Simulation summary

r2SCAN+D3(BJ)-ATM+SOC gives a neutral Sb-on-Au antisite defect in AuInSb (F-43m) (supercell of 48 atoms) an electronic DOS in a window of about ±0.4 eV centered on the Fermi energy of 0.454 states/eV per atom. hybrid DFT (HSE06) gives a neutral C interstitial in Au10Zn2Bi (P-1) (26-atom cell) an electronic DOS in a window of about ±0.4 eV centered on the Fermi energy of 0.258 states/eV per atom. DFT (r2SCAN) gives Ba$_{5}$SeS$_{3}$Te (Imm2) a formation energy from the elements of -2.33 eV/atom. PET-OMat-S (machine-learned potential) gives PtNi8 (I4/mmm) a B$_{0}$ of 206 GPa. vdW-DF3-opt1 predicts that Ge substituting for Al in cubic Laves phase LaAl2 (Fd-3m) (1 in 16) (remark: doubtful: it includes the strain energy of another functional's geometry) has a substitutional energy of -0.23 eV. evGW@r2SCAN gives Ga at the Sn position (site 2 of 2) in MgGeSn$_{2}$O$_{6}$ (R3) (on 1 of 8 sublattice sites) a calculated electronic gap between occupied and empty levels of 2.142 eV. hybrid DFT (HSE06) gives the CaRhNiSi$_{2}$ (100) surface (I-4m2) (t$_{film}$ = 5.9 Å) a work function of 4.03 eV. DFT (r2SCAN) gives the SrCuGe (001) surface (P2$_{1}$3) (t$_{film}$ = 9.7 Å) an electronic DOS in a window of about ±0.2 eV centered on the Fermi energy of 0.638 states/eV per atom. r2SCAN+SOC predicts that the IrPdZnSn (100) surface (I-4m2) (t$_{film}$ = 12.4 Å) has an electronic DOS in a window of about ±0.2 eV centered on the Fermi energy of 0.372 states/eV per atom. DFT (r2SCAN) gives the Ag$_{2}$Cu$_{3}$F$_{8}$ (110) surface (C2/m) (t$_{film}$ = 15.3 Å) (remark: doubtful: the cells may differ in a second way, such as a distortion that only some of them made, so their differences needn't come from the stated change) an EA of 5.78 eV. DFT (r2SCAN) predicts that O at the N position in Hf$_{2}$InN (R-3m) (on 1 of 7 sublattice sites) has a substitutional energy of -0.63 eV. optB88-vdW predicts that the BaPd$_{2}$Au (10-10) surface (R-3m) (t$_{film}$ = 5.3 Å) (remark: doubtful: it includes the strain energy of another functional's geometry) has a surface formation energy of 1.03 J/m2. Experimentally, ScCuO2 (R-3m) has an optical gap of 3.88 eV (3-layer polytype, powder, UV-vis absorption spectra). HISS gives 3R-ScCuO$_{2}$ a calculated band gap of 4.29 eV. HISS gives the Cr$_{2}$TaNbC$_{4}$ (11-20) surface (R-3m) (t$_{film}$ = 4.6 Å) (remark: doubtful) a work function of 4.35 eV. PBEsol0 predicts that PdGeSe3 (C2/m) has a calculated width of the largest electronic gap close to E$_{F}$ of 2.216 eV and a calculated electronic gap between occupied and empty levels of 2.216 eV. DFT (r2SCAN) predicts that a neutral Te monovacancy (site 2 of 2) in a sheet of In$_{8}$Te$_{2}$Se$_{3}$S$_{3}$ (supercell of 32 atoms) (remark: doubtful) has an IP of 5.63 eV.